{"compound": "Pb2O3", "space_group": "P21/c", "method": "DFT-PBE", "lattice constant a [Å]": 7.701, "lattice constant b [Å]": 5.761, "lattice constant c [Å]": 7.968, "cell angle β [degrees]": 112.68}
{"compound": "iron thiophosphate", "space_group": "#12", "method": "revPBE+D3", "remark": "D3 may have made this false", "energy of formation [eV/atom]": -0.4}
{"compound": "cubic lutetium(III) oxide", "method": "DFT-HSE06", "isotropic shear modulus [GPa]": 75.2, "isotropic Young's modulus [GPa]": 195, "isotropic Poisson's ratio": 0.296, "elastic constant C11 [GPa]": 245, "elastic constant C12 [GPa]": 116, "elastic constant C13 [GPa]": 116, "measured": "shear modulus 69.31 GPa (Mn2O3 type, polycrystal, 293 K, 96% dense, resonance), Young's modulus 204 GPa (powder, sonic resonance), Poisson's ratio 0.287 (Mn2O3 type, polycrystal, 293 K, 96% dense, resonance)"}
{"compound": "C14 TiCr₂", "space_group": "#194", "method": "DFT-HSE06", "volume [Å³/atom]": 17, "measured": "volume 14.05 Å³/atom (diffraction)"}
{"compound": "RbAg2SbS4", "space_group": "P3221", "method": "vdW-DF3-opt2", "volume [Å³/atom]": 26, "measured": "volume 26.49 Å³/atom (diffraction)"}
{"compound": "chalcopyrite lithium indium ditelluride", "space_group": "#122", "method": "DFT-PBEsol", "energy of formation [eV/atom]": -0.6}
{"compound": "L21-Ni₂TiAl", "method": "r²SCAN0", "volume [Å³/atom]": 12}
{"compound": "fcc elemental lead", "method": "vdW-DF2", "bulk modulus [GPa]": 32, "measured": "bulk modulus 46 GPa (fcc, 298 K)"}